Q: What does HSE06 give for molybdenum trioxide-II (P2_1/m)?
A: The calculated energy band gap is 3.32 eV.
Experiment gives MoO3 (Pnma) a band gap of 2.8 eV (powder, diffuse reflectance).

Q: What does HSE06 give for ZnPb3Si5O14 (P321)?
A: The calculated energy band gap is 4.31 eV.

Q: What does GGA-PBE give for ZnCu2Zr (Fm-3m)?
A: The calculated energy band gap is 0.00 eV.

Task: estimate the HSE06 result for AuCs6SbTe (P2_12_12_1).
Answer: calculated energy band gap 0.86 eV

Q: What does HSE06 give for Mg2NCl (magnesium nitride chloride) (R-3m)?
A: The calculated energy band gap is 3.65 eV.

Q: What does HSE06 give for PtCd2O4 (Pbam)?
A: The calculated energy band gap is 2.03 eV.

Q: What does r²SCAN give for barite-type barium manganate?
A: The calculated energy band gap is 0.00 eV.

Q: What does GGA-PBE give for Sc2MgAl2Si2 (C2/m)?
A: The calculated energy band gap is 0.00 eV.

Q: What does HSE06 give for VCrNaO6 (C2)?
A: The calculated energy band gap is 3.53 eV.

Task: estimate the DD-r2SCANH with spin-orbit coupling result for glaserite-type rubidium lutetium double phosphate.
Answer: calculated energy band gap 8.80 eV

Task: estimate the HSE06 result for RbLiMnO2 (C2/m).
Answer: calculated energy band gap 3.27 eV

Q: What does DD-RSH-CAM with spin-orbit coupling give for Hg2Cd3S4Cl2 (Cm)?
A: The calculated energy band gap is 2.42 eV.

Task: estimate the HSE06 result for KLi6AsS2 (R-3m).
Answer: calculated energy band gap 2.64 eV

Task: estimate the r2SCANh result for Be2ZnN2 (P6_3mc).
Answer: calculated energy band gap 3.58 eV

Task: estimate the HSE06 result for K2Mg(CO3)2 (R-3m).
Answer: calculated energy band gap 6.24 eV

Task: estimate the r2SCAN+rVV10 result for B-type yttrium oxide.
Answer: calculated energy band gap 4.57 eV
When Y2O3 (Ia-3) is measured, the band gap is 5.6 eV (approximate).

Q: What does r²SCAN give for SnInIr (Fddd)?
A: The calculated energy band gap is 0.00 eV.

Q: What does r2SCAN+rVV10 give for HgPt2Po3 (P-3m1)?
A: The calculated energy band gap is 0.00 eV.

Task: estimate the HSEsol result for BeZnTe2 (I-42d).
Answer: calculated energy band gap 2.67 eV

Task: estimate the HSE06 result for ReLaRa2O6 (Ima2).
Answer: calculated energy band gap 1.81 eV

Q: What does r2SCANh give for PtNaKH4 (Pmmm)?
A: The calculated energy band gap is 1.47 eV.

Task: estimate the HSE06 result for rhombohedral double perovskite BiBa2SbO6.
Answer: calculated energy band gap 2.92 eV

Task: estimate the HSE06 result for AgAsSe2 (C2/c).
Answer: calculated energy band gap 0.62 eV
Experiment gives AgAsSe2 (rocksalt (B1), Fm-3m) a band gap of 0.9 eV.

Q: What does HSE06 give for Cs2KIrF6 (Fm-3m)?
A: The calculated energy band gap is 4.70 eV.